Calculated properties

| Formula | Symmetry | System | expt. | Theory | Remark | Result |
|---|---|---|---|---|---|---|
| BiSb3O2S4 | - | atomically thin sheet | - | PBEsol+D3(BJ) | doubtful | EA 3.67 eV |
| Co3NiCu2 | C2/m | (100) surface, 6.2 Å film | - | SevenNet-0 (machine-learned potential) | - | surface energy 1.58 J/m^2 |
| Ca2SrF6 | - | (110)-oriented slab, about 10 Å thick ({111} on the underlying cubic axes), with H for the outermost F | - | PBE0@PBE | - | EA 0.72 eV |
| In2RbCsBr3F3 | R3m | - | - | DFT-LDA | - | effective mass of electrons 0.65 m0 |
| CsAgF3 | I4/mcm | Ba substituting for Cs, 1 in 6 | - | DFT (r2SCAN) | - | lattice parameter along the a axis 6.322 Å; c-axis lattice parameter 8.738 Å; mean dopant–neighbour distance over the 12 closest atoms 2.957 Å; ΔV/V (per-atom volumes) -0.593 % |
| GaInSSe | R3m | atomically thin sheet, 1 layer | - | PBE+D3(BJ) | - | cleavage energy E_cl 0.30 J/m^2 |
| BiPd | P63/mmc | neutral Bi vacancy, 32-atom cell | - | DFT (PBEsol) | - | mean outward relaxation of the nearest neighbours around the defect 0.012 Å; displacement d_max of the most displaced host atom 0.072 Å |
| AsP3Nb4O16 | P1 | - | - | DFT (PBE) | doubtful: it includes the strain energy of another functional's geometry | enthalpy of mixing ΔH_mix from the Pna21 end members AsNbO4 and PNbO4 -2.275 meV atom⁻¹ |
| SrAuSi3 | I4mm | Cd substituting for Au, under +0.75% of biaxial strain in the (001) plane (on the ordered crystal's own axes), 1 in 9 | - | DFT (r2SCAN) | - | ΔE_sub 1.43 eV |
| ZnPd2La | P6_3/mmc | point defect Vac_Zn^{0}, 32-atom cell, from the pure elements | - | DFT (PBEsol) | - | energy of formation 1.90 eV |
| Sb2SeTe2 | R3m | - | - | PBE+D3(BJ) | - | lattice parameter along the a axis 4.194 Å; c-axis lattice parameter 29.10 Å |
| monoclinic InSe | - | atomically thin sheet, 2 layers | InSe (gamma, layered, R3m): optical gap 1.9 eV (few layers, 2 layers, photoluminescence) | HSE06@PBE | - | calculated band-gap energy 2.10 eV |
| Sn3ZrO8 | R-3 | - | - | r²SCAN+rVV10 | doubtful: the cell and its end members may not have kept one structure | enthalpy of mixing ΔH_mix from the Pa-3 end members SnO2 and ZrO2 27.56 meV atom⁻¹ |
| Fe5Co4Ni | P4/mmm | - | - | EAM (force field) | without LO-TO splitting | highest Γ-point phonon frequency 286 cm⁻¹ |
| Na2Sb2TeSe3 | Pm | - | - | MACE-MPA-0+D3(BJ) (machine-learned potential) | - | heat of formation -0.63 eV/atom |
| hexagonal-diamond Ge | - | point defect As_Ge, 1 in 36 | - | PBE+D3(BJ) | - | ΔE_sub 0.46 eV |